DFT results

formula; symmetry; case; method; mean atomic volume [Å^3/atom]; observed
lead-tin yellow type I; I4/mmm; under 3 GPa; DFT (PBEsol); 14.7; -
SC16 gallium(III) arsenide; -; biaxial ε∥ = +1.6%, (001) plane; GFN1-xTB (tight binding); 22.6; unstrained GaAs (F-43m): volume 22.59 Å³/atom (diffraction)